Simulation summary

According to r2SCAN+rVV10, Au2 Cs1 Cu1 S2 (P-31m, No. 162) has a total magnetic moment per atom of 0.00 Bohr magnetons per atom. According to VASP (PBEsol with hybrid band edges), aluminum-doped 4H-SiC with a doping concentration of 10^18.7 cm⁻³, grown at 1600 °C, an anion share of 1 and a hydrogen pressure of 10^0 bar (remark: hydrogen from H2 or its compound with the anion, whichever gives it the lower chemical potential) has a log₁₀ of the valence-band hole concentration in cm⁻³ of 16.39, a log10 of the compensating charge density in cm⁻³ of 14.91 and a chemical potential excess over saturation of -0.497 eV. At the VASP (PBEsol with hybrid band edges) level, CuI with dopant densities of 10^15.1 cm⁻³ for Li and 10^15 cm⁻³ for Cd after growth at 350 °C with anion share 0.75 shows a log₁₀ of the valence-band hole concentration in cm⁻³ of 19.14, an acceptor ionization energy E_A of 0.150 eV, a log10 of the compensating charge density in cm⁻³ of 18.12, a log₁₀ solid solubility (cm⁻³) of 21.44 and a chemical potential excess over saturation of -0.632 eV. At the VASP (RPBE) level, Ru/Re(0001) under −2% strain at 100 °C shows a centre of gravity of the d band of -1.39 eV, a minimum energy change for swapping with a second-layer atom of 0.36 eV, an energy of CO adsorption of -1.50 eV and an adsorbed CO coverage of 0.50 ML. At the r2SCAN+rVV10 level, the (010) La1 Rh1 Sb1 surface (Pnma, No. 62) shows a specific surface energy of 1.23 J m⁻². At the RPBE level, the (11-23) surface of V2Mo5S13 (R3) (remark: relaxed again to a c axis 14% longer than its try's) shows a ΔE_H (RPBE) of -0.22 eV, a ΔE_S (RPBE) of -0.54 eV and a DFT-RPBE ΔΔE_ads(H − S) of 0.32 eV. According to r²SCAN, LiCr4Ga8 (I4/mmm) has an E_f of -0.12 eV/atom. At the DFT code (PBE-D3) level, Zn-MOF-74 with Zn at 3 of the six metal sites and H on the linker rings shows a binding energy of PH3 of 64.4 kJ mol⁻¹, a mass density (ρ) of 1.24 g/cm³ and a diameter of the largest sphere that can pass through the pores of 11 Å. According to PBEsol, a 1.55-µm-thick InP layer doped at 1 × 10¹⁵ cm⁻³ has a formation enthalpy from the binaries of 0.0 meV atom⁻¹. According to r²SCAN, F1 Lu1 S1 (I4/m, No. 87) has a cell volume per atom of 19.9 Å³/atom. Measurements on F1 Lu1 S1 (R-3m) find a volume of 18.72 Å³/atom (diffraction). At the r2SCAN+rVV10 level, the (001) Ba1 Be2 N2 surface (I4/mcm, No. 140) shows a specific surface energy of 1.01 J m⁻². At the DFT code (PBEsol) level, Si: the Si(001) surface with 1 Cl, 2 F and 1 H added, structure 50e5e0 shows an energy referenced to the starting point of -1.72 eV.